Simulation summary

DFT (PBEsol) run on TlInBr₂Cl in P1 finished: transverse speed of sound in a polycrystal = 0.925 km/s, elastic Debye temperature = 96.28 K
PET-MAD-S 1.6 (machine-learned potential) run on Cs2PoBrCl5 in I4mm, +1% biaxial strain in the (100) plane finished: volume = 34.5 Å³/atom
DFT (PBEsol) run on Sc₂NbZn in P4/mmm finished: formation energy = -0.09 eV/atom
GFN1-xTB (tight binding) run on Ag₃CuCl₄ in I4̄2m, (100) in-plane biaxial strain of +1.2% finished: lowest optical phonon at the zone centre (negative if imaginary) = 43.92 cm⁻¹
DD-RSH-CAM run on SO₃ in P2₁/c finished: calculated smallest direct gap = 11.02 eV
SOGGA run on W₂Ru₃Pt₃ in P6̄m2 finished: density of states within about 0.2 eV of the Fermi level = 0.631 states/eV per atom
DFT (PBEsol) run on HfAuIn in F4̄3m (remark: without LO-TO splitting) finished: highest zone-center phonon frequency = 163 cm-1
DFT (PBEsol) run on Cs₂ThAu₂Se₄ in C2/m (remark: without LO-TO splitting) finished: highest zone-center phonon frequency = 200 cm-1
DFT (r2SCAN) run on Li₂NiO₂ in R3̄m finished: calculated band gap = 1.60 eV
DFT (PBEsol) run on wurtzite CdSe, (112̄0) in-plane biaxial strain of +0.8% finished: energy relative to the unstrained cell = 0.593 meV/atom, mean in-plane stress, positive in tension = 0.566 GPa
DFT (r2SCAN) run on Pb3SnO6 in R-3 finished: volume = 14.4 Å³/atom
hybrid DFT (HSE06) run on Al₃Pt in Pm3̄m finished: density of states within about 0.2 eV of the Fermi level = 0.357 states/eV per atom, mean Fermi velocity = 8.028 10⁵ m/s
DFT (r2SCAN) run on Mg₂CdZnSe₂S₂ in Amm2 finished: mean electron effective mass = 0.20 m_e
hybrid DFT (HSE06) run on wurtzite ZnTe in P6₃mc, (112̄0) in-plane biaxial strain of +2% finished: calculated band gap = 1.91 eV; vs experiment: ZnTe (P63mc): band gap 2.3 eV (nanostructure, micro-photoluminescence of single nanowires at room temperature)
SevenNet-0 (machine-learned potential) run on GdGa₃O₆ in C2/m finished: formation energy = -2.24 eV/atom
DFT (PBEsol) run on HfTiC in Fmmm, at the lattice parameters of HfMoC finished: density of states within about 0.2 eV of the Fermi level = 0.598 states/eV per atom, Drude plasma energy (mean over directions) = 4.154 eV, resistivity times mean free path, ρλ (mean over directions) = 11.29 10⁻¹⁶ Ω m²
DFT (PBEsol) run on BaAs in P6̄2m, at the lattice parameters of BaSb finished: calculated band gap = 0.25 eV
DFT (PBEsol) run on MgCdO₂ in Pmmn finished: bulk modulus = 149 GPa
DFT-LDA run on Ni₃Sb in Pm3̄m finished: density of states within about 0.2 eV of the Fermi level = 0.850 states/eV per atom, mean Fermi velocity = 2.866 10⁵ m/s, Drude plasma energy (mean over directions) = 4.311 eV, resistivity times mean free path, ρλ (mean over directions) = 8.256 10⁻¹⁶ Ω m²
DFT (PBEsol) run on InSbSe₄ in C2/m finished: density of states within about 0.2 eV of the Fermi level = 0.386 states/eV per atom, shear modulus (Hill average) = 13.15 GPa, Young's modulus (Hill average) = 35.87 GPa, Poisson's ratio (Hill average) = 0.364, longitudinal speed of sound in a polycrystal = 3.123 km/s, transverse speed of sound in a polycrystal = 1.446 km/s
DFT (r2SCAN) run on Ti₃Ta₃C₄N₂ in P4mm finished: volume = 10.5 Å³/atom
DD-r²SCANH run on LaScIn2N4 in C2/m, on the lattice of YScIn2N4 finished: calculated smallest direct gap = 2.870 eV
DFT (PBEsol) run on Sc4SiSeS2 in P2/m finished: formation energy = -1.64 eV/atom
PET-OMAD-S+D3(BJ) (machine-learned potential) run on ZrOHI in R3̄m, under 4 GPa (remark: without LO-TO splitting) finished: highest zone-center phonon frequency = 1341 cm-1
hybrid DFT (HSE06) run on InGa4As4Sb in Cm finished: calculated band gap = 0.72 eV
DFT (r2SCAN) run on In5PSb4 in R3m, -1.5% biaxial strain in the (0001) plane finished: lattice constant a = 4.479 Å, lattice constant c = 56.22 Å, density = 5.570 g/cm³, mean distance to the nearest neighbour = 2.731 Å, shortest distance from In to its first shell of neighbours = 2.562 Å, longest distance from In to its first shell of neighbours = 2.843 Å
DFT (r2SCAN) run on MgZn₃O₂S₂ in Pmm2 (remark: doubtful) finished: hole mass (harmonic mean over directions) = 0.621 m_e
PBEsol+DMFT run on YNiSi in P6̄m2 finished: largest lasting moment of a d shell in the paramagnet = 0.055 μB, largest instantaneous moment of a d shell = 0.997 μB, mass enhancement of the quasiparticles = 1.104
HISS run on Nb₄Ti₃Mo₂ in P3̄m1 finished: density of states within about 0.2 eV of the Fermi level = 0.827 states/eV per atom
DFT (r2SCAN) run on TaCo₂In in Fm3̄m, at the lattice parameters of TaRu₂In finished: lowest optical phonon at the zone centre (negative if imaginary) = 123.2 cm⁻¹
DFT (PBEsol) run on LiC₂N₂Br in C2/m finished: hole mass (harmonic mean over directions) = 1.454 m_e, shear modulus (Hill average) = 12.23 GPa, Young's modulus (Hill average) = 30.70 GPa, Poisson's ratio (Hill average) = 0.255, longitudinal speed of sound in a polycrystal = 3.952 km/s
mBJ run on Zn₂SSe in R3m finished: calculated smallest direct gap = 2.967 eV